Calculated properties

Crystal  Symmetry  Functional  Result  observed
B2AsP  Pna21, no. 33  DFT (r2SCAN)  shear modulus 156 GPa; modulus of elasticity in tension 351 GPa  -
NaY2S3  C2/m, no. 12  DFT (r2SCAN)  volume 21.6 A^3/atom  -
LiY2SbO6  R3  DFT (r2SCAN)  shear modulus 50 GPa; modulus of elasticity in tension 132 GPa  -
NaMg2Hf2Ta  P-6m2, no. 187  DFT (r2SCAN)  density ρ 7.42 g cm⁻³; energy relative to competing phases 170 meV per atom; E_coh per atom 4.03 eV/atom; electronic DOS g(E_F) 0.60 per eV per atom  -
Cd9Te7Se2  P-4m2, no. 115  r2SCAN+rVV10  compression modulus 37 GPa  -
wurtz-stannite Li2CdSiS4  -  hybrid DFT (HSE06)  calculated minimum direct energy gap 3.90 eV  band gap 3.76 eV
RbCaAl3Si5O16  P-1, no. 2  r2SCAN+rVV10  shear modulus 35 GPa; modulus of elasticity in tension 90 GPa  -
rhombohedral GeTe  -  rev-vdW-DF2  density ρ 6.03 g cm⁻³; energy relative to competing phases -52 meV per atom  density 6.18 g/cm³ (rhombohedral, 300 K)